Computed values

crystal & symmetry & case & method & remark & result & measured \\
\hline
ScInO$_{3}$ & R3c & +1.5% biaxial strain in the (10-10) plane & DFT-PBE & - & m$_{h}$* (harmonic average over directions) 1.685 m_0 & - \\
Li$_{2}$ReMoO$_{6}$ & R$\bar{3}$ & - & rSCAN & - & density of states N(E) averaged over approximately E$_{F}$ ± 0.2 eV 0.442 states/eV per atom & - \\
Cu2InGaO4 & P-3m1 & -1.2% biaxial strain in the (0001) plane & DFT-PBE & - & lowest zone-center optical phonon frequency (negative if imaginary) 44.46 1/cm & - \\
AuCu$_{3}$ & P$\bar{6}$m2 & - & AM05 & - & volume 13 Å³ per atom & AuCu3 (Pm-3m): volume 13.08 Å³/atom (diffraction) \\
TiVO$_{4}$ & Cmmm & - & DFT-PBEsol & - & magnetic moment per atom 0.2 Bohr magnetons per atom & - \\
ScTaO$_{4}$ & P$\bar{4}$m2 & at 10 GPa & RPBE & - & computed E$_{g}$ (direct) 3.102 eV & - \\
FeCoPt & I4mm & - & DFT-PBE & - & density ρ 13.19 g/cm³; average nearest-neighbour interatomic distance 2.524 Å; cell parameter a 2.736 Å; ⟨d⟩ from the Pt site to its 12 NNs 2.698 Å & - \\
CuCoAl$_{2}$ & Fm$\bar{3}$m & - & DFT-PBE & - & density of states N(E) averaged over approximately E$_{F}$ ± 0.2 eV 0.532 states/eV per atom; mean Fermi velocity ⟨v$_{F}$⟩ 5.406 10⁵ m/s; Voigt–Reuss–Hill shear modulus 63.64 GPa; E$_{Hill}$ 166.9 GPa; elastic stiffness coefficient c$_{11}$ 184.8 GPa; elastic stiffness coefficient c$_{12}$ 129.1 GPa & - \\
Ca$_{3}$Fe$_{2}$O$_{6}$ & I4/mmm & - & rigid-ion Morse (force field) & - & elastic stiffness coefficient c$_{44}$ 43.02 GPa; Poisson's ratio (Hill) 0.328; polycrystalline longitudinal sound velocity 7.031 km/s; polycrystalline transverse sound velocity 3.556 km/s; Θ$_{D}$ (elastic) 513.5 K & - \\
LaScAl$_{2}$O$_{6}$ & I$\bar{4}$2m & - & DFT-PBEsol & - & density ρ 5.485 g/cm³; average nearest-neighbour interatomic distance 1.971 Å; cell parameter a 5.211 Å; c lattice constant 7.444 Å; ⟨d⟩ from the Sc site to its 12 NNs 2.620 Å & - \\
LaMnAu2 & P4/mmm & - & DFT-PBEsol & - & enthalpy of formation -0.3 eV atom⁻¹ & - \\
ordered AlSb$_{0.75}$As$_{0.25}$ & P$\bar{4}$3m & - & DFT-PBEsol & - & computed E$_{g}$ (direct) 0.857 eV & - \\
GeSi$_{2}$O$_{6}$ & C2 & - & DFT-PBEsol & - & volume 13 Å³ per atom & - \\
ordered InP$_{0.25}$As$_{0.5}$Sb$_{0.25}$ & Pm & - & DFT-PBE & - & density ρ 5.202 g/cm³; average nearest-neighbour interatomic distance 2.662 Å & - \\
HfTaMoSi6 & P2 & +3.6% biaxial strain in the (100) plane & DFT-PBE & - & density of states N(E) averaged over approximately E$_{F}$ ± 0.2 eV 0.327 states/eV per atom & - \\
Cd$_{6}$S$_{3}$Se$_{2}$Te & P4/mmm & at 4 GPa & PBE+D3(BJ) & - & volume 21 Å³ per atom & - \\
PbSi$_{2}$CGe$_{2}$ & Cm & - & DFT-r2SCAN & - & density ρ 5.953 g/cm³; average nearest-neighbour interatomic distance 2.200 Å; cell parameter a 13.15 Å; unit cell dimension b 3.134 Å; c lattice constant 6.036 Å; β angle of the conventional unit cell 109.5 deg & - \\
B2 NiAl & Pm-3m & +3.6% uniaxial strain along [001] & EAM (force field) & - & lowest zone-center optical phonon frequency (negative if imaginary) 318.3 1/cm & - \\
dolomite-type SrB$_{2}$SnO$_{6}$ & - & - & SCAN & - & computed E$_{g}$ (direct) 4.666 eV & - \\
Ba4Mg2In2Si3Ge & Fmm2 & +1% uniaxial strain along [001] & DFT-r2SCAN & - & computed VBM–CBM gap 0.0 eV & - \\
CaCdCo$_{4}$O$_{8}$ & F$\bar{4}$3m & +1% biaxial strain in the (001) plane & DFT-PBE & - & density ρ 5.623 g/cm³; average nearest-neighbour interatomic distance 1.973 Å; smallest first-neighbour distance of cobalt 1.935 Å; maximum first-shell bond length around cobalt 1.969 Å; strain component in the direction normal to (001) -1.585 % & - \\
α-quartz SiO$_{2}$ & P3$_{2}$21 & +1% uniaxial strain along [11-20] & Vashishta (force field) & - & volume 13 Å³ per atom & unstrained SiO2 (P3221): volume 12.56 Å³/atom (diffraction) \\
Ba$_{2}$ZrPbO$_{6}$ & Fm$\bar{3}$m & -2% biaxial strain in the (001) plane & PET-OMat-S (machine-learned potential) & - & volume 15 Å³ per atom & - \\
PtPdGeSi & Pm & -3% uniaxial strain along [100] & DFT-PBEsol & - & volume 15 Å³ per atom & - \\
MgSiO3 & R3c & - & revPBE & - & computed VBM–CBM gap 4.9 eV & MgSiO3 (enstatite, Pbca): band gap 8.8 eV (300 K, normal-incidence specular reflectance) \\
ZrO$_{2}$ & C2/m & on the lattice of TiO2 & SCAN & doubtful: a control may not isolate what it is meant to, or may not be quite as described & m$_{h}$* (harmonic average over directions) 3.621 m_0 & - \\
SbFeSe$_{3}$ & R3c & - & DFT-r2SCAN & - & magnetic moment per atom 0.0 Bohr magnetons per atom & - \\
zinc blende GaSb & F$\bar{4}$3m & +1.6% biaxial strain in the (110) plane & MACE-MPA-0+D3(BJ) (machine-learned potential) & - & lowest zone-center optical phonon frequency (negative if imaginary) 201.9 1/cm & - \\
Cu2SSe & P-6m2 & at 9 GPa & WC & - & volume 17 Å³ per atom & - \\
ordered Mg$_{0.25}$Zn$_{0.75}$O & Pmm2 & -3% biaxial strain in the (001) plane & HSE06@PBE & - & computed E$_{g}$ (direct) 2.994 eV & Mg0.25Zn0.75O (alloy, P63mc): band gap 3.83 eV (film, optical absorption) \\
ordered Sn$_{0.5}$Ge$_{0.5}$N & P2$_{1}$/c & - & SevenNet-0 (machine-learned potential) & - & enthalpy of formation 0.1 eV atom⁻¹ & - \\
BIn$_{2}$N$_{3}$ & P3m1 & - & HSE06@PBE & - & computed E$_{g}$ (direct) 1.273 eV & - \\